{"formula": "Cd5Ga3", "sg": "Pmmm", "case": "+2% biaxial strain in the (010) plane", "xc": "GGA-PBEsol", "calculated band gap [eV]": 0.00}
{"formula": "O6RuSr2Zr", "sg": "#124", "xc": "SevenNet-0 (machine-learned potential)", "formation energy [eV per atom]": -2.51}
{"formula": "boron phosphide", "sg": "#187", "xc": "DFT-LDA", "elastic constant C33 [GPa]": 25.43, "elastic constant C44 [GPa]": 7.13, "Poisson's ratio (Hill average)": 0.233, "experiment": "BP (F-43m): Poisson's ratio = 0.19"}
{"formula": "SnBiSbS4", "case": "sheet", "xc": "GGA-PBE", "remark": "doubtful", "electron affinity [eV]": 5.18}
{"formula": "Se3As2S11", "sg": "P-1", "xc": "PBE+D3(BJ)", "formation energy [eV per atom]": 0.16}
{"formula": "zinc-blende GeSi", "sg": "#216", "case": "(110)-plane biaxial strain: -1.6%", "xc": "GW (G0W0 from PBE)", "calculated smallest direct gap [eV]": 2.624}
{"formula": "MgO2Zn", "sg": "#156", "case": "(0001)-plane biaxial strain: +1%", "xc": "rigid-ion Morse (force field)", "energy relative to the unstrained cell [meV/atom]": 1.018, "mean in-plane stress, positive in tension [GPa]": 1.323}
{"formula": "GeN2OSi", "sg": "#8", "case": "uniaxially strained by +2.4% along [001]", "xc": "GGA-PBEsol", "calculated smallest direct gap [eV]": 3.392}
{"formula": "Ta2NbC3", "sg": "P-3m1", "case": "at 3 GPa", "xc": "GGA-PBE", "density of states at the Fermi level [states/eV per atom]": 0.284}
{"formula": "Rb3MgNi2F9", "sg": "P63/mmc", "xc": "PBE+U", "calculated gap between filled and empty bands at the mesh's k-points, which can be wider than the band gap (0 if under 0.1 eV) [eV]": 5.77}
{"formula": "In6NSb5", "sg": "#157", "case": "(0001)-plane biaxial strain: -1.2%", "xc": "PET-OMAD-S (machine-learned potential)", "energy relative to the unstrained cell [meV/atom]": 2.574, "mean in-plane stress, positive in tension [GPa]": -1.166}
{"formula": "BaO4RuSr", "sg": "#107", "case": "(001)-plane biaxial strain: -1%", "xc": "GGA-PBEsol", "volume [Å³ per atom]": 14.0}
{"formula": "GeO4Si", "sg": "#65", "case": "(001)-plane biaxial strain: -0.75%", "xc": "GGA-PBEsol", "lowest optical phonon at the zone centre (negative if imaginary) [cm⁻¹]": 179.3, "mean electronic relative permittivity": 3.868, "long-wavelength refractive index (mean over directions)": 1.967}
{"formula": "BaO6Pb2Sr", "sg": "#44", "xc": "GGA-PBEsol", "remark": "doubtful", "hole mass (harmonic mean over directions) [m_e]": 0.875}
{"formula": "indium antimonide", "case": "ε = +2% along [001], all other strain components zero", "xc": "optB88-vdW", "energy relative to the unstrained cell [meV/atom]": 2.454, "uniaxial stress, positive in tension [GPa]": 1.050}
{"formula": "BiAlO3", "sg": "P4mm", "xc": "r2SCAN+rVV10", "calculated smallest direct gap [eV]": 2.871}
{"formula": "SnWO5", "sg": "Pm", "case": "-1.2% uniaxial strain along [100]", "xc": "GGA-PBE", "calculated smallest direct gap [eV]": 0.934}
{"formula": "Cl6CsMg2Rb", "sg": "#187", "xc": "PBE0@PBE", "calculated band gap [eV]": 7.08}
{"formula": "LaO6Sc2Y", "sg": "#6", "xc": "SevenNet-l3i5 (machine-learned potential)", "volume [Å³ per atom]": 13.9}
{"formula": "hexagonal cadmium selenide", "xc": "SCAN", "volume [Å³ per atom]": 28.7, "experiment": "volume = 28.05 Å³/atom (diffraction)"}
{"formula": "BrCl2CsPb", "sg": "#123", "case": "uniaxially strained by +2.25% along [001]", "xc": "r2SCAN meta-GGA", "electron effective mass [electron masses]": 0.24}
{"formula": "TiSiO4", "sg": "I41md", "xc": "SevenNet-l3i5 (machine-learned potential)", "volume [Å³ per atom]": 9.3}
{"formula": "Cd2HgS2Se", "sg": "#156", "xc": "PBE0@PBE", "calculated smallest direct gap [eV]": 1.604}
{"formula": "Hf2Se3Te3Zr", "sg": "#156", "case": "(0001)-plane biaxial strain: -1%", "xc": "PBE+D3(BJ)", "lattice constant a [Å]": 3.762, "lattice constant c [Å]": 19.20, "density [g/cm³]": 7.537, "mean distance to the nearest neighbour [Å]": 2.734, "shortest distance from Te to its first shell of neighbours [Å]": 2.877, "longest distance from Te to its first shell of neighbours [Å]": 2.897}